We ran HSE06+D3 on ScZnAsO in R-3m and found that its calculated band gap is 1.01 eV.
When ThIr3B2 in P6/mmm is calculated with r2SCAN+rVV10, the calculated density is 16.62 g/cm³, the ΔE vs. competing phases is 0 meV per atom, the atomization energy per atom is 7.71 eV/atom and the density of states at the Fermi level is 0.30 per eV per atom.
When a CsTa2CP2(001) slab in P4/mmm (another cut) is calculated with DFT-PBE, the surface energy σ is 0.37 J/m².
We ran DFT-PBE on Ba2Pt in R-3m and found that its mean atomic volume is 45.8 Å^3/atom.
When RhOF in P21/c is calculated with DFT (r2SCAN), the shear modulus is 63.7 GPa and the Young modulus is 170 GPa.
When spinel Y2MgSe4 is calculated with DFT (r2SCAN), the calculated density is 4.38 g/cm³, the ΔE vs. competing phases is 2 meV per atom and the atomization energy per atom is 4.86 eV/atom.
When a CrB-type vanadium monoboride(130) slab is calculated with DFT-PBE, the surface energy σ is 3.85 J/m².
When HfO2: monoclinic HfO2 with 2 N added and 1 O removed, in charge state −2, structure 996330 is calculated with our DFT code (PBEsol), the E − E_start is 1.12 eV.
When the NV⁻ center in 3C-SiC with three Sn atoms at back sites under (−0.3, −0.3, −2)% strain is calculated with r2SCAN hyperfine tensor, the dipolar hf parameter b (¹³C, C1) is 22.7 MHz.
We ran DFT (r2SCAN) on Zr3Co2RuSb3 in P3m1 and found that its mean atomic volume is 19.4 Å^3/atom.
We ran BEEF-vdW on LaPtGa in P-62m and found that its calculated density is 9.92 g/cm³ and its density of states at the Fermi level is 0.78 per eV per atom.
When Nd3Cu4Ge4 in Immm is calculated with DFT (r2SCAN), the calculated density is 7.87 g/cm³, the ΔE vs. competing phases is 15 meV per atom and the density of states at the Fermi level is 0.21 per eV per atom.
When AlPO4 (zeolite framework type AFI, T = 370 K, P = 5 bar) (10% SF6 in N2, emptied to 0.02 bar) is calculated with our DFT code (PBE-D4), the proportion of the adsorbed gas released is 38.3 %.
We ran r2SCAN+rVV10 on molybdenum dihydride in P63mc and found that its calculated density is 7.89 g/cm³, its ΔE vs. competing phases is 48 meV per atom, its atomization energy per atom is 3.51 eV/atom and its density of states at the Fermi level is 0.27 per eV per atom.
We ran hybrid DFT (HSE06) on BaAuP in Cmcm and found that its calculated direct band gap is 0.22 eV.
When a TiPdPt2(102) slab in P4/nmm is calculated with DFT (r2SCAN), the work function Φ is 4.45 eV.
Measurements on SrIBr (Pnma) find an optical gap of 5.7 eV (78 K). We ran hybrid DFT (HSE06) on strontium bromide iodide in Pnma and found that its calculated direct band gap is 4.55 eV.
When SiO2: α-quartz with 1 F and 2 H added, in charge state −1, structure 55d7df is calculated with our DFT code (PBEsol), the E − E_start is -0.56 eV.
When a CaPtGe(201) slab in Pnma is calculated with DFT (r2SCAN), the surface energy σ is 1.02 J/m².
In the lab, Na2HfCl6 (phase not stated) shows a formation enthalpy of -1857 kJ/mol (298 K). We ran r2SCAN+rVV10 on sodium hexachlorohafnate in C2/m and found that its ΔE_f is -1.98 eV/atom.
We ran DFT (r2SCAN) on ZnIn2Ga2O7 in P63mc and found that its bulk elastic modulus is 187 GPa.
We ran NEVPT2 on InTiAsO6 in P312 and found that its ⁴A2→⁴T2 transition energy of Cr³⁺ is 1.41 eV and its position of the Cr³⁺ ⁴T_1(⁴F) absorption band is 2.28 eV.
When CsFe(CN)3 in Fm-3m is calculated with r2SCAN+rVV10, the ΔE_f is -0.25 eV/atom.
When HoSF in P4/nmm is calculated with hybrid DFT (HSE06) (remark: 4f levels left out), the calculated band gap is 2.12 eV.
We ran DFT (r2SCAN) on the (10-14) surface of MgSO4 in R-3c and found that its ionization potential is 7.76 eV.
When CsKS3 in Cmc21 is calculated with r2SCAN+rVV10, the calculated density is 3.00 g/cm³, the ΔE vs. competing phases is -1 meV per atom and the atomization energy per atom is 3.17 eV/atom.
In the lab, YSi (Cmcm) shows a density of 4.5 g/cm³ (Bf). When CrB-type yttrium monosilicide in Cmcm is calculated with DFT (r2SCAN), the calculated density is 4.47 g/cm³, the ΔE vs. competing phases is -77 meV per atom, the atomization energy per atom is 5.29 eV/atom and the density of states at the Fermi level is 0.48 per eV per atom.
When a TlSbO3(0001) slab in P-31c is calculated with r2SCAN+rVV10, the ionisation energy I at the semilocal level is 5.29 eV and the semilocal EA is 2.56 eV.
We ran r2SCAN+rVV10 on HgBeO2 in P42/mmc and found that its calculated density is 8.42 g/cm³, its ΔE vs. competing phases is 272 meV per atom and its atomization energy per atom is 4.05 eV/atom.
When arsenic on the Ge(111) surface strained by +0.5% is calculated with VASP (PBE), the ΔE_graft is 0.0310 eV per site, the E_vac − E_VBM is 4.77 eV and the electron affinity χ_s is 4.71 eV.
When KAcRh4As4 in C2/m is calculated with r2SCAN+rVV10, the ΔE_f is -0.81 eV/atom.
We ran DFT (r2SCAN) on Eu2BrClF2 in P4mm and found that its ΔE_f is -3.39 eV/atom.